Crystal & Symmetry & System & Functional & Remark & Result & expt. \\
\hline
InGaS2 & R3m & +2% biaxial strain in the (0001) plane & PBE+D3(BJ) & - & hole mass (harmonic mean over directions) 0.253 m_e; energy relative to the unstrained cell 5.802 meV/atom; mean in-plane stress, positive in tension 1.985 GPa & - \\
strontium zirconium oxide & P4/mbm, no. 127 & - & WC & doubtful: it includes the strain energy of another functional's geometry & energy relative to the Pm-3m structure -33.10 meV/atom & - \\
Ga$_{3}$NO$_{3}$ & P6$_{3}$/m, no. 176 & (10$\bar{1}$0) in-plane biaxial strain of -1.2% & HSE06@PBE & - & calculated smallest direct gap 1.467 eV & - \\
tin monocarbide & P6$_{3}$mc, no. 186 & initial space group P63mc, form 2 & r²SCAN & - & energy relative to the R3m structure -0.85 meV/atom & - \\
Sn2S3Te & - & sheet, on the lattice of W2S3Te & WC & doubtful: the cells may differ in a second way, such as a distortion that only some of them made, so their differences needn't come from the stated change & density of states within about 0.2 eV of the Fermi level 0.368 states/eV per atom & - \\
Mg3CTe & Pm-3m & -1.2% biaxial strain in the (001) plane & GGA-PBEsol & doubtful & mean electronic relative permittivity 12.12 & - \\
cubic VSrO$_{3}$ & - & (110) in-plane biaxial strain of -1.5% & SCAN & - & density of states within about 0.2 eV of the Fermi level 0.286 states/eV per atom & - \\
ordered WS$_{0.5}$Se$_{1.5}$ & P3m1, no. 156 & uniaxially strained by -1% along [1$\bar{1}$00] & PBE+D3(BJ) & - & energy relative to the unstrained cell 1.508 meV/atom; uniaxial stress, positive in tension -2.256 GPa & - \\
cubic tin monotelluride & - & - & GGA-PBEsol & - & volume 30.9 Å³ per atom & volume 31.45 Å³/atom (diffraction) \\
ZnPb$_{2}$STe$_{2}$ & P3m1, no. 156 & - & MACE-MPA-0+D3(BJ) (machine-learned potential) & without LO-TO splitting & highest zone-center phonon frequency 201 cm⁻¹ & - \\
bismuth trisulfide & - & 2D slab & r²SCAN & doubtful: it includes the strain energy of another functional's geometry & formation energy -0.41 eV per atom & - \\
ScBi$_{2}$AlO$_{6}$ & R3 & - & GGA-PBEsol & - & mean electron effective mass 0.96 electron masses & - \\
In3P2As & P3m1 & -0.75% biaxial strain in the (0001) plane & PET-OMat-S+D3(BJ) (machine-learned potential) & without LO-TO splitting & highest zone-center phonon frequency 324 cm⁻¹ & - \\
Co3Cu & P-3m1 & -0.75% biaxial strain in the (11-20) plane & PET-OMat-S (machine-learned potential) & - & energy relative to the unstrained cell 1.186 meV/atom; mean in-plane stress, positive in tension -2.284 GPa & - \\
Ta$_{2}$Ti & P$\bar{3}$m1, no. 164 & - & GGA-PBEsol & - & volume 17.3 Å³ per atom & - \\
V2SbAsS6 & Cm & - & PBE+D3(BJ) & - & density 3.955 g/cm³; mean distance to the nearest neighbour 2.392 Å; lattice constant a 6.227 Å; lattice constant b 10.82 Å; lattice constant c 6.545 Å; β of the conventional cell 110.8 ° & - \\
ScSbSTe$_{2}$ & - & 2D slab & PET-OMat-S (machine-learned potential) & - & formation energy -0.83 eV per atom & - \\
Cu5Zn & P-3m1 & +2.4% biaxial strain in the (11-20) plane & MACE-MPA-0 (machine-learned potential) & - & volume 12.8 Å³ per atom & - \\
γ-TaNO & - & (001) in-plane biaxial strain of +0.8% & GGA-PBEsol & doubtful & hole mass (harmonic mean over directions) 1.124 m_e & - \\
ordered In$_{0.5}$Ga$_{0.5}$N & P3m1, no. 156 & - & rev-vdW-DF2 & without LO-TO splitting & highest zone-center phonon frequency 633 cm⁻¹ & - \\
BaCaHf2O6 & P4mm & P4mm order with 33% unlike pairs & LDA & - & density 7.670 g/cm³; mean distance to the nearest neighbour 2.135 Å; lattice constant a 4.064 Å; lattice constant c 8.262 Å & - \\
ordered In$_{0.75}$Ga$_{0.25}$Se$_{0.75}$S$_{0.25}$ & P3m1, no. 156 & - & SevenNet-l3i5+D3(BJ) (machine-learned potential) & - & formation energy -0.52 eV per atom & - \\
Ni$_{3}$Co$_{3}$Fe$_{2}$ & Pmmm, no. 47 & (001) in-plane biaxial strain of +3% & GGA-PBE & - & net magnetic moment 1.48 μB per atom & - \\
SnSi$_{5}$C$_{6}$ & R3, no. 146 & uniaxial ε_[1$\bar{1}$00] = -2.25%, ε$_{⊥}$ = 0 & GGA-PBE & - & mean distance to the nearest neighbour 1.900 Å; shortest distance from Si to its first shell of neighbours 1.854 Å; longest distance from Si to its first shell of neighbours 1.973 Å & - \\
AlNiCoRe & P4mm, no. 99 & constrained to the FeCoNiAl lattice & GGA-PBEsol & - & net magnetic moment 0.10 μB per atom & - \\
wurtzite gallium(III) antimonide & P6$_{3}$mc, no. 186 & - & PET-MAD-S 1.6 (machine-learned potential) & - & elastic constant C44 26.66 GPa; Poisson's ratio (Hill average) 0.235; Vickers hardness (empirical estimate) 4.790 GPa; longitudinal speed of sound in a polycrystal 4.082 km/s; transverse speed of sound in a polycrystal 2.402 km/s; elastic Debye temperature 258.2 K & GaSb (F-43m): Knoop hardness 4.41 GPa, longitudinal speed of sound 4.26 km/s (298 K), transverse speed of sound 2.52 km/s; GaSb (zincblende, F-43m): Poisson's ratio 0.31, Debye temperature 266 K (300 K) \\
Ti4CN3 & Pm-3m & at 5 GPa & r²SCAN & - & density of states within about 0.2 eV of the Fermi level 0.359 states/eV per atom & - \\
PdRb$_{2}$Te$_{2}$ & Immm, no. 71 & (001) in-plane biaxial strain of -1.5% & PET-OMat-S (machine-learned potential) & - & energy relative to the unstrained cell 3.206 meV/atom; mean in-plane stress, positive in tension -0.963 GPa & - \\
ilmenite-type manganese metastannate & R$\bar{3}$, no. 148 & strained +2.25% in shear between [11$\bar{2}$0] and [0001] & PBE+U & not the ground state & largest spin moment on one atom 4.515 μB & - \\
PbSi3Ge4 & Amm2 & - & GGA-PBE & - & formation energy 0.16 eV per atom & - \\
fluorite-type CoSi2 & Fm-3m & - & r²SCAN & - & density of states within about 0.2 eV of the Fermi level 0.312 states/eV per atom; mean Fermi velocity 8.175 10⁵ m/s & - \\
TiSi$_{2}$O$_{6}$ & C222, no. 21 & - & r²SCAN & - & volume 15.6 Å³ per atom & - \\